Computed values

Crystal & Space group & System & Method & Result & observed \\
\hline
LiVF3 & R-3 & - & WC & largest atomic spin magnetic moment 2.242 μ_B & - \\
Cs2BaSnI6 & P4/m & -0.5% biaxial strain in the (001) plane & HSE06@PBE & calculated smallest valence-to-conduction band gap at the same k-point 2.167 eV & - \\
Sr2Au2SiGe & Pmm2 & on the lattice of Sr2Cu2SiGe & DFT-PBEsol & mean density of states in a window of roughly ±0.2 eV centred on E_F 0.477 states/eV per atom & - \\
Ba2ZrTiO6 & P4/mmm & [001] axis strained uniaxially by +2% & optB88-vdW & calculated band gap E_g 2.17 eV & unstrained Ba2ZrTiO6 (alloy, Pm-3m): band gap = 3.3 eV (diffuse reflectance) \\
TiTa5Al2C4 & P3m1 & [11-20] axis strained uniaxially by -1.6% & PET-MAD-S 1.6 (machine-learned potential) & mean atomic volume 13.0 Å^3/atom & - \\
GeSi2N4 & R3m & - & DFT (LDA) & mean atomic volume 8.7 Å^3/atom & - \\
In2PCl2I & - & 2D sheet & rev-vdW-DF2 & CBM depth below vacuum 5.32 eV & - \\
Ga3AsP2O12 & C2 & +1.6% biaxial strain in the (001) plane & DFT-PBEsol & electron band mass 0.60 mₑ & - \\